First-principles data

PbCdS2 in R3m by PBE => a-axis length 4.253 Å, c 46.86 Å, density 5.208 g/cc, average nearest-neighbor distance 2.665 Å
SiGe in Cm by PBEsol => a-axis length 13.03 Å, b-axis lattice constant 3.932 Å, c 6.803 Å, density 3.899 g/cc, average nearest-neighbor distance 2.388 Å, conventional-cell β 100.0 deg
PbVO3 in P4mm, +0.8% biaxial strain in the (110) plane by r2SCAN => a-axis length 3.796 Å, c 4.806 Å, density 7.340 g/cc, average nearest-neighbor distance 1.939 Å, shortest Pb–neighbor distance in the first coordination shell 2.403 Å, longest Pb bond length in the first coordination shell 2.403 Å; vs observed: unstrained PbVO3 (tetragonal perovskite, P4mm): a = 3.804, c = 4.677 Å (neutron powder diffraction)
GeSi₂N₄ in Pm, +1.5% [010] uniaxial strain by PBE => a-axis length 7.762 Å, b-axis lattice constant 3.029 Å, c 7.794 Å, density 3.855 g/cc, average nearest-neighbor distance 1.760 Å, shortest Ge–neighbor distance in the first coordination shell 1.829 Å
B₂NP in P3m1 by PBE => a-axis length 2.897 Å, c 4.871 Å, density 3.123 g/cc, average nearest-neighbor distance 1.699 Å
Al₂NP in R3m, (0001)-plane biaxial strain: +1% by PBE+D3(BJ) => a-axis length 3.479 Å, c 17.28 Å, density 2.721 g/cc, average nearest-neighbor distance 2.031 Å, shortest Al–neighbor distance in the first coordination shell 1.899 Å, longest Al bond length in the first coordination shell 2.071 Å
MoPI in P6̄m2, external pressure of 6 GPa by PBE+D3(BJ) => a-axis length 3.272 Å, c 11.97 Å, density 7.594 g/cc, average nearest-neighbor distance 2.586 Å, shortest Mo–neighbor distance in the first coordination shell 2.415 Å, longest Mo bond length in the first coordination shell 2.758 Å
Ga₄SeS₃ in P3m1, (0001)-plane biaxial strain: +1.6% by PBE+D3(BJ) => a-axis length 3.707 Å, c 15.44 Å, density 4.102 g/cc, average nearest-neighbor distance 2.402 Å, shortest Ga–neighbor distance in the first coordination shell 2.382 Å, longest Ga bond length in the first coordination shell 2.462 Å
MgScGaO4 in R3m, +1% uniaxial strain along [0001] by PBEsol => a-axis length 3.290 Å, c 25.30 Å, density 4.265 g/cc, average nearest-neighbor distance 1.973 Å, shortest O–neighbor distance in the first coordination shell 1.900 Å, longest O bond length in the first coordination shell 2.155 Å
Co₅Ge₂Si₃ in P4/mmm, (001)-plane biaxial strain: +0.5% by PBE => a-axis length 2.804 Å, c 14.69 Å, density 7.535 g/cc, average nearest-neighbor distance 2.428 Å, shortest Ge–neighbor distance in the first coordination shell 2.528 Å, longest Ge bond length in the first coordination shell 3.136 Å
WMoO₆ in P2₁/m, -2.4% [010] uniaxial strain by rev-vdW-DF2 => a-axis length 3.865 Å, b-axis lattice constant 3.649 Å, c 14.49 Å, density 6.109 g/cc, average nearest-neighbor distance 1.780 Å, shortest W–neighbor distance in the first coordination shell 1.708 Å
Ni4In3Al3 in P2/m, -2.4% uniaxial strain along [100] by PBE => a-axis length 5.047 Å, b-axis lattice constant 4.225 Å, c 7.450 Å, density 6.901 g/cc, average nearest-neighbor distance 2.470 Å, shortest Ni–neighbor distance in the first coordination shell 2.411 Å
CdHgO₂ in P4/mmm by PBE => a-axis length 3.443 Å, c 4.850 Å, density 9.964 g/cc, average nearest-neighbor distance 2.425 Å, shortest Cd–neighbor distance in the first coordination shell 2.425 Å, longest Cd bond length in the first coordination shell 2.435 Å
Hg₂SSe in P3m1, (0001)-plane biaxial strain: +2.4% by PBEsol => a-axis length 4.356 Å, c 6.814 Å, density 7.596 g/cc, average nearest-neighbor distance 2.604 Å, shortest Hg–neighbor distance in the first coordination shell 2.574 Å, longest Hg bond length in the first coordination shell 2.687 Å
VPtSSe₃ in P3m1, (0001)-plane biaxial strain: -0.8% by PBE+D3(BJ) => a-axis length 3.528 Å, c 10.65 Å, density 7.450 g/cc, average nearest-neighbor distance 2.468 Å, shortest Pt–neighbor distance in the first coordination shell 2.394 Å, longest Pt bond length in the first coordination shell 2.476 Å
AuAsO₂ in R3̄m by PBEsol => a-axis length 3.235 Å, c 18.77 Å, density 8.903 g/cc, average nearest-neighbor distance 2.067 Å
ScGa2BN4 in P3m1 by r2SCAN => a-axis length 3.141 Å, c 10.14 Å, density 4.817 g/cc, average nearest-neighbor distance 1.817 Å
NaVS₂ in C2/m by PBEsol => a-axis length 5.980 Å, b-axis lattice constant 3.429 Å, c 6.934 Å, density 3.366 g/cc, average nearest-neighbor distance 2.501 Å, conventional-cell β 106.7 deg
cubic Laves phase ZrNi₂ by PBE => a-axis length 6.970 Å, density 8.185 g/cc, average nearest-neighbor distance 2.606 Å; vs observed: a = 6.902 Å (polycrystal, powder XRD)
low cristobalite (silicon(IV) oxide), (001)-plane biaxial strain: -1.5% by PBEsol => a-axis length 4.970 Å, c 6.998 Å, density 2.308 g/cc, average nearest-neighbor distance 1.620 Å, shortest Si–neighbor distance in the first coordination shell 1.620 Å, longest Si bond length in the first coordination shell 1.621 Å; vs observed: unstrained SiO2 (P43212): a = 4.969, c = 6.926 Å (powder, 303 K, diffraction); unstrained SiO2 (cristobalite, P41212): density = 2.26 g/cm³ (X-ray density, phase in fly ash sintered at 1200 C, X-ray diffraction)
TaMoP₂Cl₂ in P6̄m2 by PBE+D3(BJ) => a-axis length 3.085 Å, c 12.61 Å, density 6.548 g/cc, average nearest-neighbor distance 2.490 Å
SnGeSi₂O₈ in Imm2, external pressure of 5 GPa by PBEsol => a-axis length 6.112 Å, b-axis lattice constant 6.258 Å, c 5.739 Å, density 5.681 g/cc, average nearest-neighbor distance 1.798 Å
Mn₂Ta₂O₇ in Fd3̄m by PBE (remark: not the ground state) => a-axis length 10.34 Å, density 7.008 g/cc, average nearest-neighbor distance 2.047 Å, shortest Mn–neighbor distance in the first coordination shell 2.239 Å, longest Mn bond length in the first coordination shell 2.239 Å
Al₃P₂As in P3m1, -1.2% [0001] uniaxial strain by PBE => a-axis length 3.955 Å, c 9.551 Å, density 2.796 g/cc, average nearest-neighbor distance 2.388 Å, shortest P–neighbor distance in the first coordination shell 2.371 Å, longest P bond length in the first coordination shell 2.403 Å